DFT results

At the N12 level, monoclinic CoIrCu4In6 (C2/m) shows an electronic DOS in a window of about ±0.4 eV centered on the Fermi energy of 0.370 states/eV per atom. According to DFT (r2SCAN), a K dopant on a La site (KLa) (9-fold site) in tetragonal La8As5P (I-4) (1 out of 16) has an electronic DOS in a window of about ±0.4 eV centered on the Fermi energy of 0.775 states/eV per atom. At the PET-OMat-S (machine-learned potential) level, TaNi2Al5 (I4/mmm) (remark: without LO-TO splitting) shows a maximum zone-center phonon frequency (no LO-TO splitting) of 363 cm-1. At the DD-r2SCANH level, a Cl dopant on a P site (ClP) in zinc blende boron monophosphide (1 out of 27) shows a computed largest energy gap near the Fermi level of 0.840 eV. When undoped BP (zincblende, F-43m) is measured, the band gap is 2.1 eV (300 K). At the rVV10 level, an isolated sheet of monoclinic Hf3Zr2S4Se6 (Cm) (1 monolayer) (remark: doubtful) shows a conduction-band effective mass of 0.38 m0. According to SevenNet-l3i5 (machine-learned potential), monoclinic CaMn2Bi2 (P21/m) (remark: not the ground state) has a bulk modulus B of 23 GPa. Measurements on CaMn2Bi2 (trigonal La2O3-type, P-3m1) find a bulk modulus of 38.6 GPa (single crystal, 296 K, single-crystal XRD compression curve). According to HSE06+D3, a sheet of HgBr2 (P-3m1) (1 layer) has a computed lowest direct bandgap of 3.202 eV. When bulk HgBr2 (Cmc21) is measured, the band gap is 3.6 eV (diffuse reflectance). At the hybrid DFT (HSE06) level, neutral vanadium on the Ru site in cubic TiV2Ru (F-43m) (32-atom cell, μ_i = μ_i(pure element)) (remark: doubtful: it includes the strain energy of another functional's geometry) shows a formation energy E_f of 1.30 eV. According to HSE12s, tetragonal CuTi2Te4 (I41/amd) (remark: doubtful: the cells may be in different spin or electronic states, so their differences needn't come from the stated change) has a largest on-site spin moment of 0.968 μB. At the DFT (PBEsol) level, a neutral Zn monovacancy (VZn) (next to 1 Y, 6 Zn and 7 Zr) in orthorhombic YZr5Zn6 (Immm) (24-atom cell, μ_i = μ_i(pure element)) shows a formation energy E_f of 1.75 eV. At the DFT (PBEsol) level, Pd substituting for Ta in Ba2LaTaO6 (R-3) (1 in 4) shows a ΔE_sub of 9.97 eV. At the DFT (PBEsol) level, the orthorhombic CoNi2B (110) surface (Cmcm) (5.2 Å slab) shows a workfunction of 4.89 eV. At the DFT (r2SCAN) level, the orthorhombic Ni2Zr2Ge3 (110) surface (Cmcm) (7.6 Å slab) shows an electronic DOS in a window of about ±0.2 eV centered on the Fermi energy of 0.634 states/eV per atom. According to SCAN, a neutral Ga monovacancy (VGa) in a sheet of RhGaSe3 (calculated in a cell of 20 atoms) has an IP of 5.73 eV. According to DFT-LDA, the (11-20) surface of NaRhSe2 (R-3m) (7.6 Å film) has an electron affinity (EA) of 4.46 eV. At the DFT (r2SCAN) level, neutral Te on the S site (TeS) in trigonal SnGe2STe2 (P3m1) (calculated in a cell of 24 atoms) shows a computed largest energy gap near the Fermi level of 0.567 eV and a computed highest occupied to lowest unoccupied eigenvalue gap of 0.567 eV. At the DFT (r2SCAN) level, neutral Ir on the Pd site (IrPd) (site 1 of 2) in tetragonal IrPd3 (I4/mmm) (32-site supercell, μ_Ir at the Ir-rich limit) shows a formation energy E_f of 0.27 eV. According to DFT (r2SCAN), tetragonal La3TiPd12 (P4/mmm) has a unit cell dimension a of 4.134 Å and a lattice parameter c of 16.45 Å. At the r2SCAN+SOC level, the tetragonal ZrW4Mo5 (101) surface (P4/mmm) (12.4 Å slab) shows a workfunction of 4.00 eV. At the DFT (r2SCAN) level, the O3-sodium titanium disulfide (11-20) surface (13.9 Å slab) shows an electronic DOS in a window of about ±0.2 eV centered on the Fermi energy of 0.428 states/eV per atom. According to DFT (r2SCAN), NbWV2S5Te3 (Pm) (remark: doubtful: it includes the strain energy of another functional's geometry) has a formation energy referenced to the Pm phases of W2V2S5Te3 and Nb2V2S5Te3 of 0.137 meV atom⁻¹. According to BEEF-vdW, a neutral Br monovacancy (VBr) (2-fold site) in orthorhombic stannous bromide (Pnma) (24-site supercell, μ_Sn at the Sn-rich limit) (remark: doubtful: it includes the strain energy of another functional's geometry) has a formation energy E_f of 1.18 eV. According to DFT (PBEsol), Cr8Rh (I4/mmm) has a bulk modulus B of 276 GPa. At the r2SCAN+SOC level, rhombohedral Ti2CGe (R-3m) shows an electronic DOS in a window of about ±0.4 eV centered on the Fermi energy of 0.515 states/eV per atom. At the hybrid DFT (HSE06) level, a Cd dopant on an Al site (CdAl) in trigonal Zr3Ta2AlC2 (P3m1) (1 out of 4) shows an electronic DOS in a window of about ±0.4 eV centered on the Fermi energy of 0.503 states/eV per atom. According to HISS, the (100) surface of SrNi2P2 (I4/mmm) (3.9 Å film) has an electron affinity (EA) of 4.51 eV. At the rigid-ion Morse (force field) level, the orthorhombic dicalcium stannate (100) surface (Pbam) (14.3 Å slab) shows a surface energy σ of 1.71 J m⁻². At the r2SCAN+SOC level, cubic HfAuCu4 (F-43m) shows an electronic DOS in a window of about ±0.4 eV centered on the Fermi energy of 0.415 states/eV per atom. According to PBE0, orthorhombic barium titanium oxide (C2221) has a computed largest energy gap near the Fermi level of 4.431 eV and a computed highest occupied to lowest unoccupied eigenvalue gap of 4.431 eV. Measurements on BaTiO3 (perovskite) find a band gap of 3.2 eV (approximate, undoped). At the PBEsol+DMFT level, neutral Sc on the Co site (ScCo) in C15 ScCo2 (calculated in a cell of 24 atoms) shows a highest long-lived on-site d-electron moment in the paramagnetic (PM) phase of 0.342 μB and a largest instantaneous d-electron local moment of 1.476 μB. At the DFT (r2SCAN) level, a Nb dopant on a Ta site (NbTa) in tetragonal TiTaGe (I4/mmm) (1 out of 10) shows a ΔE_sub of -0.18 eV. At the hybrid DFT (HSE06) level, rhombohedral rubidium hexachlorohafnate (R-3) shows a computed energy band gap of 5.44 eV.